DFT results

With PBEsol, we obtain for Pd2Si3 [P63/mmc] a formation energy of -0.39 eV per atom.

Calculations on Be2F3I [#8] with PET-MAD-S 1.6+D3(BJ) (machine-learned potential) yield a formation energy of -2.69 eV per atom.

With LDA, we obtain for ordered BaTe0.25S0.75 [#221] (remark: doubtful: it includes the strain energy of another functional's geometry) a formation energy of -2.02 eV per atom.

With optB88-vdW, we obtain for AlTi3 [#194] a formation energy of -0.29 eV per atom. When it is measured, the formation enthalpy is -100 kJ/mol.

With r2SCAN+D3(BJ), we obtain for MgAg2GeS4 [I-42m] a formation energy of -0.68 eV per atom.

With r2SCAN+SOC, we obtain for CuIr2Ti [#123] a formation energy of -0.56 eV per atom.

With r²SCAN, we obtain for BiIn2SbTe6 [#6] (remark: doubtful: it includes the strain energy of another functional's geometry) a formation energy of -0.29 eV per atom.

With r2SCAN+D3(BJ)-ATM, we obtain for HfMg3N6Ti2 [#12] (remark: doubtful: it includes the strain energy of another functional's geometry) a formation energy of -1.64 eV per atom.

Calculations on As4PbRb4Sn [#23] with HSE06 yield a formation energy of -0.41 eV per atom.

Calculations on Mo2Al [I4/mmm] with LDA yield a formation energy of -0.17 eV per atom.

Calculations on AlGa2Pt3Y6 [#5] with PET-OMat-S (machine-learned potential) yield a formation energy of -0.91 eV per atom.

With PET-OMat-S (machine-learned potential), we obtain for LaPdGa [Imm2] a formation energy of -0.85 eV per atom.